Simulation summary

[PET-OMat-S (machine-learned potential)] FePtMn6 (Cmcm): lowest optical phonon at the zone centre (negative if imaginary) = 105.7 cm⁻¹
[rev-vdW-DF2] Pt3Se4Te2 (#156): density of states within about 0.2 eV of the Fermi level = 0.347 states/eV per atom
[PBE] CuO (F-43m): density of states within about 0.2 eV of the Fermi level = 1.103 states/eV per atom, mean Fermi velocity = 2.907 10⁵ m/s, shear modulus (Hill average) = 19.36 GPa, Young's modulus (Hill average) = 55.41 GPa, elastic constant C11 = 145.2 GPa, elastic constant C12 = 128.5 GPa; vs measured: CuO (C2/c): shear modulus 47 GPa (polycrystal, measured elastic data extrapolated to full density), Young's modulus 125 GPa (polycrystal, measured elastic data extrapolated to full density)
[r2SCAN+D3(BJ)] distrontium nitride (#166): density of states within about 0.2 eV of the Fermi level = 0.291 states/eV per atom, mean Fermi velocity = 5.114 10⁵ m/s
[LDA] Ge3Sn8C3 (Cm) (remark: doubtful: it includes the strain energy of another functional's geometry): formation energy = 0.75 eV/atom
[PBE] GaAsP2, two-dimensional structure, +1.5% uniaxial strain along a shortest lattice vector, other dimensions held: mean distance to the nearest neighbour = 2.349 Å, height between the outermost atoms = 5.202 Å, shortest distance from P to its first shell of neighbours = 2.307 Å, longest distance from P to its first shell of neighbours = 2.451 Å
[r2SCAN] δ-WN (P-6m2), -3% biaxial strain in the (0001) plane: volume = 9.8 Å³/atom; vs measured: unstrained WN (P-6m2): volume 10.23 Å³/atom (diffraction)
[r2SCAN] zircon-type thulium orthovanadate (remark: doubtful): hole mass (harmonic mean over directions) = 7.951 m_e
[PBEsol] ordered Mg0.5Cd0.5F2 (#65), +1.5% biaxial strain in the (010) plane: longest distance from Mg to its first shell of neighbours = 2.063 Å, strain normal to the (010) plane = -0.617 %
[SCAN] RuNiSi4 (#166): density of states within about 0.2 eV of the Fermi level = 0.332 states/eV per atom
[PBEsol] Li2Ag (#191), on the lattice of Li2Pd: calculated band gap = 0.00 eV
[PBEsol] KLaTi2O6 (#123): volume = 11.8 Å³/atom
[PBEsol] TiTaC2 (#59), +0.8% uniaxial strain along [100]: lowest optical phonon at the zone centre (negative if imaginary) = 130.7 cm⁻¹
[PBE] FeTaS4 (#65): formation energy = -0.56 eV/atom
[LDA] CaTi2S4 (#227): net magnetic moment = 0.17 μB/atom
[PET-MAD-S 1.6 (machine-learned potential)] In3NPAs (#156): volume = 22.9 Å³/atom
[GW (G0W0 from PBE)] hexagonal diamond elemental silicon (#194): calculated smallest direct gap = 1.583 eV; vs measured: Si (phase not stated): smallest direct gap 3.4 eV (4.2 K, at the Γ point)
[rVV10] 3R-MoSSe (R3m), -1% biaxial strain in the (0001) plane: calculated band gap = 0.67 eV; vs measured: MoSSe (P3m1): optical gap 1.68 eV (film, 1 layer, photoluminescence)
[PBEsol] yttrium orthoscandate (#194), +1.6% uniaxial strain along [1-100]: energy relative to the unstrained cell = 1.839 meV/atom, uniaxial stress, positive in tension = 2.883 GPa
[r2SCAN] Ba3ZrTi2O9 (#25), -2.4% uniaxial strain along [010]: mean electron effective mass = 0.88 m_e
[PBEsol] Ca2OsH6 (#225), -1% biaxial strain in the (110) plane (remark: without LO-TO splitting): highest zone-center phonon frequency = 1936 cm-1
[HSE06@PBE] NaH2As3O9 (P-1): calculated smallest direct gap = 4.983 eV
[MACE-MPA-0 (machine-learned potential)] Sr2PtWO6 (#87) (remark: without LO-TO splitting): highest zone-center phonon frequency = 767 cm-1
[PBE] Ga7Te10 (#155): volume = 33.5 Å³/atom; vs measured: volume 31.10 Å³/atom (diffraction)